Computed values

## tetragonal WO3 [P4/ncc], Fe substituting for W, 1 in 8
HSE06 results
remark: doubtful: the cell isn't fully relaxed
calculated widest gap near the Fermi level: 0.978 eV
calculated gap between filled and empty levels: 0.000 eV
net spin moment of the cell: 4 μB
largest spin moment on one atom: 2.024 μB
experiment: undoped WO3 (P21/c): band gap = 2.6 eV

## V$_5$K$_3$O$_{14}$ [P31m], N$_\text{O}$ defect (site 1 of 4), 1 in every 28 substituted
r²SCAN0 results
remark: doubtful
calculated widest gap near the Fermi level: 2.371 eV

## ordered Sn$_{0.75}$Ge$_{0.25}$S$_{0.25}$Se$_{1.75}$ [Cm]
LDA results
calculated widest gap near the Fermi level: 0.277 eV
calculated gap between filled and empty levels: 0.277 eV

## As$_2$OS$_2$ [P1], As$_\text{i}^{×}$ defect, periodic cell with 30 atoms
HSE06+D3(BJ) results
calculated widest gap near the Fermi level: 1.195 eV
calculated gap between filled and empty levels: 0.000 eV

## chalcopyrite CuGaTe2 [I-42d], As substituting for Ga, 10% As
PBEsol results
calculated widest gap near the Fermi level: 0.507 eV
calculated gap between filled and empty levels: 0.507 eV
experiment: undoped CuGaTe2 (chalcopyrite, I-42d): band gap = 1.2 eV (300 K)

## Na$_2$CS$_3$ [C2/c], Zn$_\text{Na}$ defect, 1 in every 12 substituted
HSE06 results
calculated widest gap near the Fermi level: 2.063 eV
calculated gap between filled and empty levels: 0.000 eV

## In4Te2SeS [R3m], Al substituting for In (site 1 of 4), 1 in 16
r²SCANh results
calculated widest gap near the Fermi level: 1.126 eV
calculated gap between filled and empty levels: 1.126 eV

## ordered ZnS$_{0.25}$Se$_{0.25}$Te$_{0.5}$ [R3m]
HSE06 results
calculated widest gap near the Fermi level: 1.398 eV
calculated gap between filled and empty levels: 1.398 eV

## WZnO$_4$ [P2/c], La$_\text{W}$ defect, 1 in every 4 substituted
DD-r²SCANH results
remark: doubtful
calculated widest gap near the Fermi level: 2.112 eV

## Hg$_3$Cd$_4$Te$_7$ [R3m]
HSE06 results
calculated widest gap near the Fermi level: 0.597 eV
calculated gap between filled and empty levels: 0.597 eV

## Cs$_3$SO$_4$F [P$\bar{4}$3m], Vac$_\text{O}^{×}$ defect, periodic cell with 36 atoms
DSH results
calculated widest gap near the Fermi level: 7.285 eV
calculated gap between filled and empty levels: 7.285 eV

## α-BeO, P$_\text{O}$ defect, 1 in every 36 substituted
HSE06 results
calculated widest gap near the Fermi level: 5.265 eV
calculated gap between filled and empty levels: 0.000 eV
net spin moment of the cell: 1 μB
largest spin moment on one atom: 0.346 μB
experiment: undoped BeO (wurtzite, P63mc): band gap = 10.6 eV